{"compound": "YScGa2N4", "space_group": "P2/m", "method": "SevenNet-l3i5 (machine-learned potential)", "bulk modulus B [GPa]": 187}
{"compound": "AlGa2InAs4", "space_group": "Cm", "method": "PET-OMAD-S (machine-learned potential)", "Debye temperature from elastic wave velocities [K]": 290.5}
{"compound": "Pt", "space_group": "Fm-3m", "system": "Ru substituting for Pt, 1 in 27", "method": "MACE-MPA-0 (machine-learned potential)", "substitution energy E_sub [eV]": -0.04}
{"compound": "HfZrNb2O8", "space_group": "P422", "method": "MACE-MPA-0 (machine-learned potential)", "volume [Å^3/atom]": 11.3}
{"compound": "ordered In0.5Ga0.5S", "space_group": "P-3m1", "system": "atomically thin sheet, 1-layer", "method": "PBE+D3(BJ)", "theoretical minimum direct band gap [eV]": 2.121}
{"compound": "zinc-blende AlN", "method": "optB88-vdW", "volume [Å^3/atom]": 10.8, "experiment": "AlN (P63mc): volume = 10.43 Å³/atom (diffraction)"}
{"compound": "LuYO3", "space_group": "P3m1", "system": "substitutional Zr impurity at the Y site (ZrY), on 1 of 6 sublattice sites", "method": "DFT (PBE)", "substitution energy E_sub [eV]": 2.35}
{"compound": "Cu", "system": "film, in (001) orientation,, approximately 14 Å thick", "method": "WC", "work function Φ [eV]": 4.65}
{"compound": "KPt2S3", "space_group": "R-3m", "system": "neutral K vacancy, 24-atom cell, from the pure elements", "method": "r2SCAN meta-GGA", "defect formation energy [eV]": 3.28}
{"compound": "3R-MoS2", "system": "atomically thin sheet, thickness of 2 layers", "method": "DFT-LDA", "remark": "doubtful", "electron affinity (EA) [eV]": 4.32, "experiment": "MoS2 (P63/mmc): electron affinity = 4 eV"}
{"compound": "ordered W0.5Mo0.5Se2", "space_group": "Pmma", "system": "atomically thin sheet, 1-layer", "method": "PBE+D3(BJ)", "cleavage energy [J m-2]": 0.57}
{"compound": "TiZr2HfO8", "space_group": "Cmm2", "method": "DFT (PBE)", "a-axis lattice constant [Å]": 6.819, "cell length b [Å]": 6.829, "length of lattice vector c [Å]": 6.373, "density ρ [g cm⁻³]": 6.008, "average nearest-neighbor distance [Å]": 2.037, "average nearest-neighbor distance around Zr (CN = 6) [Å]": 2.105}
{"compound": "ordered ZnS0.5Se0.5", "space_group": "R3m", "system": "(11-20) face, film thickness 7.8 Å", "method": "r2SCAN+rVV10", "electron affinity (EA) [eV]": 3.43}
{"compound": "B6N3AsP2", "space_group": "P31m", "method": "PET-OMAD-S (machine-learned potential)", "volume [Å^3/atom]": 9.0}
{"compound": "Al4As3F3", "space_group": "Cm", "method": "DFT (PBE)", "softest optical mode frequency at q = 0 (negative if unstable) [cm⁻¹]": -80.17, "average electronic part of the relative permittivity": 6.519, "directionally averaged long-wavelength refractive index": 2.553}
{"compound": "Pt3Li2B", "space_group": "P4332", "method": "PET-OMAD-S (machine-learned potential)", "volume [Å^3/atom]": 12.8, "experiment": "volume = 12.84 Å³/atom (diffraction)"}
{"compound": "Ta2O5", "space_group": "Cmmm", "system": "neutral vacant Ta site (VTa), 28-atom supercell", "method": "DFT (PBE)", "remark": "doubtful: the moment doesn't fit the electron count, so bands are partly filled on this k-mesh", "theoretical widest DOS gap near the Fermi level E_F [eV]": 1.213, "theoretical highest occupied to lowest unoccupied eigenvalue gap [eV]": 0.000, "experiment": "undoped Ta2O5 (Amm2): band gap = 4.0 eV (powder, diffuse reflectance)"}
{"compound": "AlCuTi2", "space_group": "Pmmm", "method": "r2SCAN meta-GGA", "formation energy per atom [eV/atom]": -0.24}
{"compound": "ZnLiP", "space_group": "F-43m", "system": "substitutional Ga impurity at the Zn site (GaZn), x_Ga = 25%", "method": "DFT (PBEsol)", "remark": "doubtful", "relative change in volume per atom [%]": 4.110}
{"compound": "L12 Pt3Mn", "space_group": "Pm-3m", "system": "(1 1 1) face, film thickness 4.4 Å", "method": "DFT (PBE)", "theoretical E_g [eV]": 0.00}
{"compound": "skutterudite Os4LaAs12", "system": "neutral vacant As site (VAs), 34-site supercell, all Δμ = 0 relative to the elemental phases", "method": "PET-MAD-S 1.6 (machine-learned potential)", "defect formation energy [eV]": 3.04}
{"compound": "CoNiSi2", "space_group": "Pmn21", "system": "(010) surface, 15.5 Å film", "method": "RPBE", "theoretical E_g [eV]": 0.00}
{"compound": "NbTi4N5", "space_group": "R-3m", "system": "neutral Nb antisite on the Ti site (NbTi) (site 2 of 2), 40-atom supercell", "method": "r2SCAN meta-GGA", "average DOS within approximately ±0.4 eV of the Fermi level [states/eV per atom]": 0.398}
{"compound": "Al2Ga2In4Sb5As3", "space_group": "Pm", "method": "PET-OMAD-S (machine-learned potential)", "formation energy per atom [eV/atom]": -0.13}
{"compound": "ordered Ge0.3Si0.7", "space_group": "Cm", "system": "neutral Cu at an interstitial site (Cu_i), silicon-rich, 30 atoms/cell", "method": "DFT (PBE)", "remark": "doubtful: it includes the strain energy of another functional's geometry", "defect formation energy [eV]": 1.59}
{"compound": "Ag2In3MgSr2", "space_group": "I4mm", "method": "r2SCAN meta-GGA", "remark": "doubtful: it includes the strain energy of another functional's geometry", "enthalpy of mixing ΔH_mix from the P4/mmm end members SrMg2Ag and SrIn2Ag [meV/atom]": -10.67}
{"compound": "ordered Ba0.5Sr0.5Al4", "space_group": "C2/m", "method": "PBE+D3(BJ)", "theoretical E_g [eV]": 0.00}
{"compound": "BeNi", "space_group": "Pm-3m", "system": "(110) surface, 7.3 Å film", "method": "SevenNet-0 (machine-learned potential)", "E_surf [J m-2]": 2.10}
{"compound": "InSc2N3", "space_group": "C2/m", "method": "DFT (PBE)", "average electronic part of the relative permittivity": 9.370}
{"compound": "WS2", "space_group": "P63/mmc", "method": "HSE06 hybrid DFT", "theoretical E_g [eV]": 1.43, "experiment": "band gap = 1.35 eV (layer-type)"}
{"compound": "Mg6SiGe2", "space_group": "Immm", "method": "DFT (PBEsol)", "a-axis lattice constant [Å]": 4.491, "cell length b [Å]": 6.345, "length of lattice vector c [Å]": 13.46, "density ρ [g cm⁻³]": 2.763, "average nearest-neighbor distance [Å]": 2.743, "minimum interatomic distance [Å]": 2.740}
{"compound": "rock-salt ZrN", "system": "(0 0 1) face, film thickness 9.1 Å", "method": "rev-vdW-DF2", "work function Φ [eV]": 2.61, "experiment": "ZrN (Fm-3m): work function = 3.9 eV"}